Simulation summary

According to DFT-r2SCAN, ordered Cu2Te0.5Se2.5 [Pmmn, No. 59] has a lattice constant a of 7.719 Å, a b-axis lattice constant of 8.278 Å and a c-axis lattice parameter of 6.562 Å. According to DFT-r2SCAN, ordered SrGa1.5Al2.5 [C222, No. 21] has a lattice constant a of 6.237 Å, a b-axis lattice constant of 6.272 Å and a c-axis lattice parameter of 11.01 Å. According to DFT-r2SCAN, strontium pyrotantalate (Sr2Ta2O7) [Cmcm, No. 63] has a lattice constant a of 3.958 Å, a b-axis lattice constant of 27.32 Å and a c-axis lattice parameter of 5.702 Å. In the lab, it shows a = 3.938, b = 27.199, c = 5.693 Å (on the paper's own axes). At the DFT-PBEsol level, yttrium at the gadolinium position in AgGdSi [P-62m, No. 189] (1 in every 9 substituted) shows a lattice constant a of 6.983 Å, a c-axis lattice parameter of 4.182 Å, an average distance from the dopant site to its 15 nearest neighbors of 3.243 Å and an atomic volume change ΔΩ/Ω_0 of -0.186 %. At the DFT-PBEsol level, barium at the titanium position in γ-titanium monoaluminide [P4/mmm, No. 123] (1 in every 16 substituted) shows a lattice constant a of 2.846 Å, a c-axis lattice parameter of 4.055 Å, an average distance from the dopant site to its 12 nearest neighbors of 2.987 Å and an atomic volume change ΔΩ/Ω_0 of 4.095 %. According to DFT-r2SCAN, Al substituting for Cd (site 2 of 4) in Cd4S3Se [P3m1] (6.25% Al) has a lattice constant a of 4.198 Å, a c-axis lattice parameter of 13.74 Å, an average distance from the dopant site to its 4 nearest neighbors of 2.392 Å and an atomic volume change ΔΩ/Ω_0 of -0.312 %. According to DFT-PBEsol, As substituting for Te in Pd2MnTe4 [I41/amd] (1 in 16) has a lattice constant a of 7.793 Å, a c-axis lattice parameter of 10.99 Å, an average distance from the dopant site to its 4 nearest neighbors of 2.499 Å and an atomic volume change ΔΩ/Ω_0 of -1.768 %. At the r²SCAN+D3(BJ) level, chlorine at the sulfur position (site 6 of 6) in ReMo3S6Te2 [P1, No. 1] (1 in every 12 substituted) shows a lattice constant a of 3.234 Å, a b-axis lattice constant of 5.642 Å, a c-axis lattice parameter of 13.47 Å, an average distance from the dopant site to its 3 nearest neighbors of 2.515 Å and an atomic volume change ΔΩ/Ω_0 of 0.583 %.